First-principles data

We ran DFT (PBEsol) on ordered Ga₀.₂Al₀.₈Sb (No. 8) (remark: doubtful) and found that its static ε_r is 14.

When BeO (P63mc) is measured, the band gap is 10.6 eV (wurtzite). We ran DD-RSH-CAM on wurtzite beryllia and found that its calculated smallest valence-to-conduction band gap at the same k-point is 11.93 eV.

We ran DFT (PBEsol) on CsIrSe₂ (No. 160) and found that its hole effective mass (harmonic mean over directions) is 0.787 m_e, its G_VRH is 34.03 GPa, its Young's modulus (Voigt–Reuss–Hill average) is 86.61 GPa, its elastic stiffness coefficient c11 is 130.9 GPa and its elastic stiffness coefficient c12 is 48.21 GPa.

We ran HSE06 hybrid DFT on CrRh₄CuGa₂ (No. 123) and found that its density of states within about 0.4 eV of the Fermi energy is 0.272 states/eV per atom and its highest spin magnetic moment among all atomic sites is 3.043 Bohr magnetons.

In the lab, NbS (P63/mmc) shows a volume of 15.42 Å³/atom (diffraction). We ran r2SCAN meta-GGA on NiAs-type niobium monosulfide (No. 194) and found that its mean atomic volume is 16 Å^3/atom.

We ran GFN1-xTB (tight binding) on ordered InP₀.₅As₀.₂₅Sb₀.₂₅ (No. 156) (at 2 GPa) (remark: without LO-TO splitting) and found that its highest phonon wavenumber at q = 0 (without LO–TO splitting) is 354 cm^-1.

We ran DD-PBE0 on MgZnGeSe₃S (No. 1) and found that its calculated E_gap is 2.7 eV.

As measured, InSb (F-43m) has a highest zone-centre phonon of 184.8 cm⁻¹. We ran PET-OMat-S (machine-learned potential) on wurtzite indium(III) antimonide (No. 186) (remark: without LO-TO splitting) and found that its highest phonon wavenumber at q = 0 (without LO–TO splitting) is 163 cm^-1.